According to HSE06, LuInN₂ [R3̄m] has a theoretical least direct gap of 2.84 eV and a theoretical band gap with spin-orbit coupling of 2.55 eV.
At the r2SCAN+rVV10 level, 1T-MoS₂ shows a bulk modulus of 52 GPa. Measurements on MoS2 (P63/mmc) find a bulk modulus of 53.4 GPa (powder, energy-dispersive synchrotron XRD in a diamond anvil cell).
According to HSE06, AgBiS₂ [C2/c] has a theoretical band gap of 1.73 eV. When AgBiS2 (phase not stated) is measured, the optical gap is 0.9 eV (reflectivity).
At the Boltzmann equation in PET-MAD, on a structure that the potential relaxed and DFT didn't level, SrAl2GeO6 [R-3] (temperature: 300) shows a mean lattice thermal conductivity at 300 K by the Boltzmann equation in a learned potential of 9.74 W/(m K), a lattice thermal conductivity in its best direction at 300 K by the Boltzmann equation in a learned potential of 11.17 W/(m K), a lattice thermal conductivity in its worst direction at 300 K by the Boltzmann equation in a learned potential of 6.87 W/(m K), a ratio of the best direction's lattice thermal conductivity to the worst's at 300 K by the Boltzmann equation in a learned potential of 1.63, a mean lattice thermal conductivity with one isotope of each element at 300 K by the Boltzmann equation in a learned potential of 9.86 W/(m K) and a mean width of the phonons, as a share of their frequency, at 300 K by the Boltzmann equation in a learned potential of 1.36 %.
At the r2SCAN level, Ti₃Mo₄C₇(011̄6) surface [P3m1] shows a surface energy of 2.77 J/m².
According to r2SCAN, Sc₄SbTeBr₄ [P2/m] has a volume of 27.8 Å³ per atom.
At the HSE06 level, LiTl₂CrF₆ [Fm3̄m] shows a theoretical band gap of 4.49 eV.
At the r2SCAN+U level, Ni₅GeO₈ [R3̄m] shows a net moment of 0.00 μB per atom.
At the r2SCAN level, Li₂Si₃O₇ [Cmc2₁] shows a bulk modulus of 65 GPa.
At the r2SCAN+rVV10 level, SnSb₄ [R3̄m] shows a volume of 28.8 Å³ per atom.
At the r2SCAN+rVV10 level, Ca4Sn4Te7Se [I4mm] shows a bulk modulus of 45 GPa.
According to r2SCAN, NiIr₃(110) surface [Pm3̄m] has a surface energy of 2.60 J/m².
According to r2SCAN, NdNiSb₂(101) surface [P4/nmm] (NM calculation) has a work function of 4.45 eV.
At the r2SCAN level, Zn₁₅Al₄O₂₀ [I4̄] shows a density of 5.06 g/cm³, an energy above competing phases of 108 meV/atom, a cohesive energy of 4.33 eV/atom and a states at Fermi level of 0.05 per eV per atom.
According to r2SCAN+rVV10, eulytine (Bi₄Si₃O₁₂) has a volume of 14.1 Å³ per atom. In the lab, it shows a volume of 14.28 Å³/atom (diffraction).
At the r2SCAN level, Pd₂GaVO₄ [R3̄m] shows a mean absorption of a small sphere in water from 400 to 700 nm of 23.8 μm² per μm³.
According to TASK, w-BN [P6₃mc] has a theoretical excess of the least direct gap over the band gap in TASK of 3.46 eV.
According to r2SCAN, Mn₃FeRh₆ [Cm] has a largest atomic moment of 3.79 μB, a magnetisation of 0.68 T, a size of the spin polarisation at Fermi level of 13 % and a lead of parallel spins over the best other order of -25 meV per magnetic atom.
At the r2SCAN+rVV10 level, GaAlGeSiAs2 [P3m1] shows an energy of formation of -0.32 eV per atom.
At the DFT (r2SCAN) level, perovskite CaMnO₃ [Pnma] (start: r²SCAN) shows a band gap of the r2SCAN run from which G0W0 starts of 1.35 eV.
At the r2SCAN level, Sr₂₁La₆O₂₆ [R3m] (remark: the magnetic order is undecided) shows a net moment of 0.00 μB per atom.
At the r2SCAN+rVV10 level, ZrCoRuIn [F-43m] shows a net moment of 0.00 μB per atom.
According to r2SCAN, La₄Ti₂W₇O₂₇ [P321] (wavelength: 633, thickness: 10) has a mean ε2 of the transitions between bands from 800 to 2500 nm of 8.2.
According to r2SCAN+rVV10, SrSi₂ [P3̄m1] has a shear modulus of 41 GPa and a Young's modulus of 100 GPa.